Computed values

formula, symmetry, system, method, remark, magnetic moment [μB per atom], measured
Sc2CrF8, C2/m, "(110) slab, 5.1 Å film", HISS, -, 0.4, -
Co8Al, I4/mmm, "(001) slab, 7.0 Å film", DFT-PBEsol, -, 1.4, -
Mn2AsSb, P-6m2, "(11-20) slab, 5.6 Å film", DFT-PBEsol, -, 1.5, -
quaternary Heusler MnRhCoSn, F-43m, "(110) slab, 8.6 Å film", DFT-r2SCAN, -, 1.4, -
Fe2Ir, C2/m, "(100) slab, 8.3 Å film", BEEF-vdW, -, 2.1, -
MnCoPt2Ni2, P2/m, "(001) slab, 6.3 Å film", DFT-HSE06, -, 1.5, -
MnRhP, Pnma, -, rMS-RPBEl, -, 1.0, "MnRhP (P-62m): saturation moment per atom 1 μB (4.2 K, magnetization)"
Pd2NiAu, R-3m, "(10-10) slab, 7.9 Å film", DFT-HSE06, "doubtful: the cells may be in different spin or electronic states, so their differences needn't come from the stated change", 0.4, -
Fe2Pd8Ag, C2/m, "(100) slab, 6.6 Å film", PBEsol+SOC, -, 0.8, -
FeIr2Rh, Pmm2, "(110) slab, 8.7 Å film", optB88-vdW, not the ground state, 0.6, -
Ca2Pd4InSn, -, "(10-10) film, about 8 Å thick, with Eu for the outermost Ca", DFT-PBEsol, -, 0.9, -
MgTb, Pm-3m, -, MS-PBEl, -, 3.2, -
TaMnCo2, Fm-3m, "(110) surface, 8.3 Å film", r2SCAN+rVV10, -, 1.4, -
RhPt, -, "(10-11) film, about 9 Å thick ({533} on the underlying cubic axes), with Co for the outermost Pt", DFT-PBEsol, -, 0.3, -
CoNi5, P4/mmm, "(110) slab, 3.5 Å film", HSE12, "doubtful: the run may have ended in a false, metastable or unconverged electronic or spin state", 1.2, -
Ta2NiS4, P-3m1, -, HSE06+D3(BJ), -, 0.2, -
FeCo4, I4/m, -, r2SCAN+rVV10, -, 2.1, Fe0.2Co0.8 (alloy): saturation moment per atom 1.95 μB
VSnS4, C2/m, "sheet, 2 layers", r2SCAN+D3(BJ), -, 0.2, -
ScMnGe, I4/mmm, "(001) surface, 6.7 Å film", DFT (LDA), -, 0.4, -
SrCo2Ga2, P4/nmm, "(100) surface, 8.3 Å film", DFT-r2SCAN, doubtful, 0.3, -
VSnSSe3, Pm, "sheet, 2 layers", rev-vdW-DF2, -, 0.1, -
LaCe2In2, Imm2, -, DFT-PBEsol, -, 0.3, -
TiNiAl2, P4/mmm, "(110) slab, 4.0 Å film", MS1, -, 0.2, -
VHf2Se4S2, C2/m, -, DFT-r2SCAN, -, 0.1, -
RbGdO2, R-3m, -, DFT-r2SCAN, -, 1.8, -
TbCuSb2, P4/nmm, -, DFT-r2SCAN, -, 1.5, -
FeRh3Al2, P4/mmm, "(101) surface, 5.6 Å film", DFT-PBEsol, -, 0.7, -
LiScTiRuO6, P21, -, DFT-HSE06, -, 0.2, -
Co5Pd3, P3m1, "(11-20) surface, 6.5 Å film", DFT-HSE06, "doubtful: the run may have ended in a false, metastable or unconverged electronic or spin state", 1.4, -
VBiO3, Pnma, "(100) slab, 11.2 Å film", HSE12, -, 0.4, -
NpCu2Ge2, I4/mmm, "(100) slab, 4.0 Å film", DFT (LDA), -, 0.8, -
Ru2CoNi2Al3, R3m, -, BLYP, -, 0.3, -